Computed values

According to r2SCAN+rVV10, HgP in R-3m has an atomic volume of 23.0 Å³ per atom.
According to r2SCAN+rVV10, tetragonal As₂Ga₄GeTe in I4̄2m has an atomic volume of 24.3 Å³ per atom.
At the vdW-DF-cx level, rhombohedral As₃Se₂ in R3̄m shows an atomic volume of 21.5 Å³ per atom.
At the r2SCAN+rVV10 level, hexagonal InMo₃Se₃ in P6₃/m shows an atomic volume of 21.9 Å³ per atom.
According to r2SCAN+rVV10, tetragonal Nb₃S₂ in I4/mmm has an atomic volume of 17.2 Å³ per atom.
According to r2SCAN+rVV10, cubic Al₇GaP₈ in F4̄3m has an atomic volume of 20.4 Å³ per atom.
At the DFT (r2SCAN) level, orthorhombic Lu₂PbSe₄ in Pnma shows an atomic volume of 26.8 Å³ per atom.
At the DFT (r2SCAN) level, Sr2ZnSi2O7 in P-421m shows an atomic volume of 13.8 Å³ per atom.
According to DFT (r2SCAN), orthorhombic Se₄SnZr in Imm2 has an atomic volume of 27.8 Å³ per atom.
According to DFT (r2SCAN), monoclinic Al₄BaO₇ in C2/c has an atomic volume of 13.8 Å³ per atom.
At the hybrid DFT (HSE06) level, CaZn7O8 in P3m1 shows an atomic volume of 12.5 Å³ per atom.
According to DFT (r2SCAN), orthorhombic CaGePt in Pnma has an atomic volume of 19.6 Å³ per atom. In the lab, it shows a volume of 19.59 Å³/atom (diffraction).